## ordered Mg<sub>0.25</sub>Cd<sub>0.25</sub>Zn<sub>0.5</sub>Te (Cm)
SevenNet-l3i5 (machine-learned potential) results
bulk modulus B<sub>0</sub>: 39 GPa

## ordered CdSe<sub>0.1</sub>S<sub>0.1</sub>Te<sub>0.8</sub> (Pm)
PET-MAD-S 1.6 (machine-learned potential) results
bulk modulus B<sub>0</sub>: 40 GPa

## ordered AlSb<sub>0.75</sub>As<sub>0.25</sub> (P-43m)
PET-MAD-S 1.6 (machine-learned potential) results
bulk modulus B<sub>0</sub>: 54 GPa

## In (I4/mmm)
PET-OMAD-S (machine-learned potential) results
remark: doubtful
bulk modulus B<sub>0</sub>: 42 GPa
lab value: bulk modulus = 41.8 GPa (synchrotron powder X-ray diffraction to 56 GPa)

## ordered Na<sub>0.75</sub>Li<sub>0.25</sub>NbO<sub>3</sub> (R3)
SevenNet-l3i5 (machine-learned potential) results
bulk modulus B<sub>0</sub>: 88 GPa

## Mn2SeSO8 (Amm2)
CHGNet 0.3.0 (machine-learned potential) results
bulk modulus B<sub>0</sub>: 41 GPa

## Bi<sub>3</sub>SbSe<sub>3</sub>Te<sub>3</sub> (Cm)
PET-MAD-S 1.6+D3(BJ) (machine-learned potential) results
bulk modulus B<sub>0</sub>: 31 GPa

## ordered In<sub>0.2</sub>Al<sub>0.8</sub> (I4/mmm)
DFT (PBE) results
bulk modulus B<sub>0</sub>: 61 GPa

## Al<sub>4</sub>Sb<sub>3</sub>Bi (Pmm2)
PET-MAD-S 1.6 (machine-learned potential) results
bulk modulus B<sub>0</sub>: 50 GPa

## CoMgZn3O5 (Imm2)
rigid-ion Morse (force field) results
bulk modulus B<sub>0</sub>: 180 GPa

## InScSiGeO<sub>7</sub> (P1)
DFT (PBEsol) results
bulk modulus B<sub>0</sub>: 142 GPa

## ordered Sn<sub>0.75</sub>Ge<sub>0.25</sub>S<sub>1.25</sub>Se<sub>0.75</sub> (P1)
SevenNet-l3i5 (machine-learned potential) results
bulk modulus B<sub>0</sub>: 33 GPa

## InAl<sub>2</sub>Ga<sub>3</sub>N<sub>6</sub> (P31m)
DFT (PBEsol) results
bulk modulus B<sub>0</sub>: 183 GPa

## Zn<sub>4</sub>MgLi<sub>3</sub>Ca<sub>2</sub>Ba<sub>2</sub> (Pm)
SevenNet-0 (machine-learned potential) results
bulk modulus B<sub>0</sub>: 21 GPa

## ordered Sn<sub>0.5</sub>Si<sub>0.5</sub>O<sub>2</sub> (C222<sub>1</sub>)
DFT (PBE) results
bulk modulus B<sub>0</sub>: 13 GPa

## Cu<sub>3</sub>InO<sub>2</sub> (P2)
MACE-MPA-0 (machine-learned potential) results
bulk modulus B<sub>0</sub>: 55 GPa

## ordered Ti<sub>3</sub>Al<sub>0.25</sub>In<sub>0.75</sub>N (Im-3m)
MACE-MPA-0 (machine-learned potential) results
bulk modulus B<sub>0</sub>: 128 GPa

## InAlGa2O6 (R3)
SevenNet-l3i5 (machine-learned potential) results
bulk modulus B<sub>0</sub>: 187 GPa

## InAl<sub>2</sub>B<sub>3</sub>N<sub>6</sub> (P31m)
DFT (PBEsol) results
bulk modulus B<sub>0</sub>: 227 GPa

## ordered CuIn<sub>0.5</sub>Al<sub>1.5</sub> (Fmm2)
PET-OMat-S (machine-learned potential) results
bulk modulus B<sub>0</sub>: 83 GPa

## rock-salt AlAs (Fm-3m)
DFT (PBE) results
bulk modulus B<sub>0</sub>: 81 GPa
lab value: AlAs (zincblende, F-43m): bulk modulus = 77 GPa

## ordered TiNiSi<sub>0.75</sub>Ge<sub>0.25</sub> (P-43m)
MACE-MPA-0+D3(BJ) (machine-learned potential) results
bulk modulus B<sub>0</sub>: 157 GPa

## ordered HgS<sub>0.5</sub>Se<sub>0.5</sub> (Pmn2<sub>1</sub>)
MACE-MPA-0 (machine-learned potential) results
bulk modulus B<sub>0</sub>: 43 GPa

## ordered Mg<sub>0.5</sub>Cd<sub>0.5</sub>SnO<sub>3</sub> (R3)
DFT (PBEsol) results
bulk modulus B<sub>0</sub>: 145 GPa

## ordered In<sub>0.625</sub>Ga<sub>0.125</sub>Al<sub>0.25</sub>P<sub>0.75</sub>Sb<sub>0.25</sub> (Pm)
MACE-MPA-0+D3(BJ) (machine-learned potential) results
bulk modulus B<sub>0</sub>: 67 GPa

## PbSnSTe (R3m)
PET-OMat-S (machine-learned potential) results
remark: doubtful: the cell is unstable against strain in DFT
bulk modulus B<sub>0</sub>: 34 GPa

## AlGaB2As4 (P-42m)
DFT (PBEsol) results
bulk modulus B<sub>0</sub>: 96 GPa

## CoCu (P63/mmc)
SevenNet-0 (machine-learned potential) results
bulk modulus B<sub>0</sub>: 149 GPa

## In2Ga3As5 (C2)
PET-OMat-S (machine-learned potential) results
bulk modulus B<sub>0</sub>: 54 GPa

## NiCoFe (Imm2)
MACE-MPA-0 (machine-learned potential) results
bulk modulus B<sub>0</sub>: 172 GPa
lab value: NiCoFe (alloy, Fm-3m): bulk modulus = 177 GPa (from single-crystal sound velocities)

## Bi2Sb2SeSTe4 (Cm)
PET-OMAD-S (machine-learned potential) results
bulk modulus B<sub>0</sub>: 27 GPa

## fcc elemental ruthenium
DFT (PBE) results
bulk modulus B<sub>0</sub>: 311 GPa
lab value: Ru (hcp, P63/mmc): bulk modulus = 320.8 GPa